DFT results

monoclinic GeSn2C3 (C2/m, monoclinic) was studied in SCAN, where its calculated band gap E_g equals 0.00 eV.

tetragonal Co4FePt3 (I4/mmm, tetragonal) ((001) in-plane biaxial strain of +3%, no out-of-plane cell relaxation) was studied in GGA-PBE, where its net magnetization equals 1.44 Bohr magnetons per atom.

triclinic KNaGa2O4 (P-1, triclinic) was studied in WC, where its m_h* (harmonic average over directions) equals 2.093 m₀ and its ΔE relative to the C2/m configuration equals 2.336 meV atom⁻¹.

orthorhombic Li4SnSiP4 (Amm2, orthorhombic) was studied in MACE-MPA-0 (machine-learned potential) (remark: doubtful: it relaxed to a cell whose proportions differ from the given one's by over 8%), where its E_form equals -0.17 eV atom⁻¹.

Within GGA-PBE, VNbO4 (P21/c) is found to have a net magnetization of 0.33 Bohr magnetons per atom.

rhombohedral RhCo (R-3m, rhombohedral) was studied in GGA-PBEsol, where its a-axis length equals 2.604 angstrom, its c-axis lattice parameter equals 12.48 angstrom, its crystal density equals 11.00 g cm⁻³, its average nearest-neighbor distance ⟨d_NN⟩ equals 2.567 angstrom, its shortest Co nearest-neighbour distance equals 2.567 angstrom and its longest Co bond length in the first coordination shell equals 2.604 angstrom.

Within PET-OMat-S+D3(BJ) (machine-learned potential), monoclinic SnPtS4 (P2/m, monoclinic) is found to have an average volume per atom of 19.8 A^3/atom.

monoclinic Sn3GeO8 (C2/m, monoclinic) ((001) in-plane biaxial strain of +3%, no out-of-plane cell relaxation) was studied in rigid-ion Morse (force field), where its elastic strain energy equals 31.28 meV atom⁻¹ and its average of the two in-plane principal stresses (tension taken as positive) equals 13.83 GPa.

hexagonal cesium nickel chloride (P63/mmc, hexagonal) (ε_[0001] = +2.4%, uniaxial) was studied in r²SCAN, where its largest local spin magnetic moment μ_spin equals 1.582 Bohr magnetons, its elastic strain energy equals 2.450 meV atom⁻¹ and its applied uniaxial stress (σ > 0 for tension) equals 1.376 GPa. In experiments on unstrained CsNiCl3 (P63/mmc), the ordered moment is 1.1 μB (for Ni, neutron diffraction).

tetragonal Ti2ZrC3 (I4/mmm, tetragonal) was studied in SCAN, where its D(E) averaged from about 0.2 eV below to about 0.2 eV above E_F equals 0.124 states/eV per atom.

Within vdW-DF2, Ba2RuNbO6 (P4/mmm) (+3% biaxial strain in the (110) plane, other dimensions held) is found to have a net magnetization of 0.13 Bohr magnetons per atom.

Within GGA-PBEsol, monoclinic TaNb3Bi4 (C2, monoclinic) is found to have a mean bond length between the Bi site and its 6 nearest neighbours of 2.860 angstrom.

Within revPBE, lonsdaleite silicon is found to have an average volume per atom of 20.9 A^3/atom. In experiments on Si (Fd-3m), the volume is 20.02 Å³/atom (diffraction).

Within GGA-PBEsol, monoclinic magnesium metagermanate (Cm, monoclinic) (remark: doubtful: it includes the strain energy of another functional's geometry) is found to have an E_form of -1.99 eV atom⁻¹. In the lab, MgGeO3 (phase not stated) shows a formation enthalpy of -2.5046 eV/atom (298 K).

Within GGA-PBEsol, hexagonal HfZrNi6 (P-6m2, hexagonal) ((10-10) in-plane biaxial strain of -1.5%, no out-of-plane cell relaxation) is found to have an average nearest-neighbor distance ⟨d_NN⟩ of 2.464 angstrom, a shortest Zr nearest-neighbour distance of 2.571 angstrom and a longest Zr bond length in the first coordination shell of 2.628 angstrom.

In3GaSe3S (P3m1) (+2.25% biaxial strain in the (0001) plane) was studied in PBE+D3(BJ), where its elastic strain energy equals 6.861 meV atom⁻¹ and its average of the two in-plane principal stresses (tension taken as positive) equals 1.735 GPa.

A sheet of GaSb (on the lattice of AlSb) was studied in DFT-LDA, where its calculated band gap E_g equals 0.00 eV.

Within GGA-PBE, orthorhombic La2Co3 (Cmce, orthorhombic) (biaxially strained by -1% in the (001) plane) is found to have a longest Co bond length in the first coordination shell of 2.467 angstrom and a strain component in the direction normal to (001) of 1.643 %.

rhombohedral FePtNi2 (R-3m, rhombohedral) (ε_[0001] = -1%, uniaxial) was studied in EAM (force field), where its average volume per atom equals 11.9 A^3/atom.

Within GGA-PBE, monoclinic Al2PAs (C2, monoclinic) is found to have a longitudinal sound speed in the polycrystalline material of 6.646 km s⁻¹, a shear sound speed (polycrystalline) of 3.800 km s⁻¹ and a Debye temperature (elastic) of 447.6 K.

trigonal magnesium phosphide (P-3m1, trigonal) was studied in WC, where its effective mass of electrons equals 0.34 m₀.

orthorhombic Sr2TiSnO6 (Pmm2, orthorhombic) (at 7.5 GPa) was studied in HSE06+D3(BJ)-ATM, where its calculated band gap E_g equals 3.73 eV.

monoclinic Bi4PO4Cl (C2/m, monoclinic) was studied in GGA-PBE, where its average volume per atom equals 19.5 A^3/atom.

Within PBE+D3(BJ), hexagonal In2AlB3N6 (P-6, hexagonal) is found to have an effective mass of electrons of 0.70 m₀.

Within MACE-MPA-0 (machine-learned potential), Ca4SbAs (I4mm) (remark: without LO-TO splitting) is found to have a maximum zone-center phonon frequency (no LO-TO splitting) of 216 1/cm.

monoclinic CdMg3O4 (Cm, monoclinic) was studied in GGA-PBE, where its average volume per atom equals 13.3 A^3/atom.

stannite copper cadmium tin sulfide was studied in PET-OMat-S+D3(BJ) (machine-learned potential), where its average volume per atom equals 20.8 A^3/atom.

Within GGA-PBEsol, rhombohedral Pb2SnTiO6 (R3m, rhombohedral) is found to have a wavenumber of the lowest-lying optical phonon at the Brillouin zone centre (negative if imaginary) of -97.82 1/cm.

tetragonal yttrium niobate (I-4m2, tetragonal) (ε_[110] = +2%, uniaxial) was studied in GGA-PBEsol, where its elastic strain energy equals 1.912 meV atom⁻¹ and its applied uniaxial stress (σ > 0 for tension) equals 2.195 GPa.

Within r²SCAN, tetragonal Ba2BiVO6 (P4/mmm, tetragonal) is found to have a net magnetization of 0.09 Bohr magnetons per atom.

Within MEAM (force field), Bh-ordered CoPt (at 8 GPa) is found to have an average volume per atom of 13.2 A^3/atom. When CoPt (P4/mmm) at ambient pressure is measured, the volume is 13.34 Å³/atom (diffraction).

cubic diamond (carbon) ((001) in-plane biaxial strain of +3.6%, no out-of-plane cell relaxation) was studied in GGA-PBE, where its calculated band gap E_g equals 3.21 eV. As measured, unstrained C (diamond, Fd-3m) has a band gap of 5.4 eV (300 K).